When CuGe<sub>2</sub>SnO<sub>5</sub> (space group #156) is calculated with rev-vdW-DF2, the volume per atom is 14.8 Å³/atom.
When Li4AuF5 (space group R-3m) is calculated with DFT-PBE, the harmonic mean of the directional hole effective masses is 0.887 m_0.
When Pb<sub>3</sub>Ge<sub>5</sub> (space group #156) is calculated with PET-MAD-S 1.6 (machine-learned potential), the E<sub>f</sub> is 0.23 eV atom⁻¹.
We ran MACE-MPA-0 (machine-learned potential) on AuAg<sub>2</sub>In (space group #187) and found that its softest optical mode frequency at q = 0 (negative if unstable) is 43.88 cm⁻¹.
When In3ScN4 (space group R3m) is calculated with CHGNet 0.3.0 (machine-learned potential), the B<sub>0</sub> is 106 GPa.
When Pt<sub>3</sub>PdGeSi<sub>3</sub> (space group #6) is calculated with DFT-PBEsol, the E<sub>f</sub> is -0.66 eV atom⁻¹.
Experimentally, unstrained Li2Te (Fm-3m) has a volume of 22.93 Å³/atom (diffraction). We ran PET-MAD-S 1.6 (machine-learned potential) on antifluorite Li<sub>2</sub>Te (uniaxially strained by +0.75% along [001]) and found that its volume per atom is 22.9 Å³/atom.
We ran DFT-PBE on Cu<sub>2</sub>NiSe<sub>3</sub> (space group #187) (at 6 GPa) (remark: doubtful) and found that its net spin moment is 0.09 μB/atom.
When B<sub>4</sub>NPSb<sub>2</sub> (space group #160) is calculated with DFT-PBE, the volume per atom is 13.9 Å³/atom.
When ordered Ba<sub>0.5</sub>Sr<sub>0.5</sub>Zr<sub>0.5</sub>Ti<sub>0.5</sub>O<sub>3</sub> (space group #216) is calculated with DFT-PBEsol, the E<sub>f</sub> is -3.30 eV atom⁻¹.
When CaZnRh<sub>4</sub>O<sub>8</sub> (space group #216) is calculated with MACE-MPA-0 (machine-learned potential), the isotropic shear modulus μ (Hill approximation) is 28.96 GPa, the polycrystalline Young's modulus (Hill) is 81.62 GPa, the C<sub>11</sub> is 173.4 GPa, the C<sub>12</sub> is 138.2 GPa and the C<sub>44</sub> is 40.37 GPa.
Experiment gives K2TeBr6 (Fm-3m) a volume of 34.47 Å³/atom (diffraction). We ran DFT-r2SCAN on cubic K2TeBr6 (space group Fm-3m) and found that its volume per atom is 34.6 Å³/atom.